First-principles data

Compound, Symmetry, System, Theory, Remark, Enthalpy of formation [eV per atom], measured
orthorhombic LaGaO3, Pnma, -, DFT-PBE, -, -2.65, -
Ba2SmInTe5, Cmc2_1, -, DFT-PBE, -, -1.32, -
Tl3PS4, Pnma, -, hybrid DFT (HSE06), -, -0.48, -
delafossite LaCuO2, R-3m, -, HSEsol, -, -2.46, -
"linnaeite (cobalt(II,III) sulfide)", -, -, "PET-OMATPES (a learned potential that was trained on r2SCAN), at its own relaxed structure and not DFT's", -, -0.51, formation enthalpy -358.99 kJ/mol (298 K)
full-Heusler Ru2TiSi, -, -, revPBE, -, -0.86, -
cubic caesium lead chloride, Pm-3m, -, DFT-PBE, -, -1.57, -
GdRh2Si2, I4/mmm, -, DFT-PBEsol, -, -1.17, -
LiCu3TiS4, P-43m, -, PBE+D3, -, -0.82, -
cobalt ferrite, Imma, -, revPBE+D3, D3 may have made this false, -1.12, CoFe2O4 (Fd-3m): formation enthalpy -1087.8 kJ/mol
khatyrkite (copper dialuminide), -, -, HSEsol, -, -0.16, formation enthalpy -40.2 kJ/mol (θ)
zircon-type yttrium orthoarsenate, I4_1/amd, -, PBE+D3, -, -2.44, -
SmPd2Al3, P6/mmm, -, r2SCAN+D3, -, -0.90, -
La3LuSe6, Pnnm, -, optB86b-vdW, -, -2.04, -
La3Si2, P4/mbm, -, r2SCANh, -, -0.74, -
YMnO3, P63cm, -, DFT (r2SCAN), -, -3.03, -
CsCl-type ScAu, -, -, SCAN, -, -1.07, formation enthalpy -152 kJ/mol
rhombohedral KIO3, R3m, -, PBE+D3, -, -1.00, KIO3 (P1): formation enthalpy -508.4 kJ/mol (298 K)
CsLaP4O12, P2_1, -, BEEF-vdW, -, -2.47, -
Rb2Zn3(SeO3)4, P21/c, -, B3LYP, -, -1.31, -
monazite samarium(III) phosphate, -, -, r2SCAN0, -, -3.37, "formation enthalpy -1966 kJ/mol (monazite, powder, 298.15 K, high temperature drop solution calorimetry)"
CsErZnSe3, Cmcm, -, revPBE+D3, -, -1.40, -
A15 Nb3Ir, -, -, r2SCAN+D4, -, -0.49, -
aurous iodide, P4_2/ncm, -, PBE0, -, -0.16, "formation enthalpy 0 eV/atom (powder, 298.15 K, evaluated thermochemical table)"
AlB2-type holmium diboride, -, structure relaxed at the r²SCAN level, RPA, -, -0.68, -
sodium indate, R-3m, -, revPBE+D3, -, -1.69, -
vanadium trichloride, R-3, -, r2SCAN+U+rVV10, -, -1.50, formation enthalpy -581 kJ/mol (298 K)
lead hexaferrite (PbFe12O19), -, -, RPBE, -, -1.14, -
molybdenum oxide dichloride, C2/m, -, r2SCANh, -, -1.50, formation enthalpy -126 kcal/mol (298 K)
CeRu4P12, Im-3, -, r2SCAN0, -, -0.92, -
orthorhombic stannous sulfide, Pnma, -, vdW-DF-cx, -, -0.52, formation enthalpy -100 kJ/mol (298 K)
alpha-NaVO3, C2/c, -, SCAN, -, -2.54, formation enthalpy -1147.7 kJ/mol (298 K)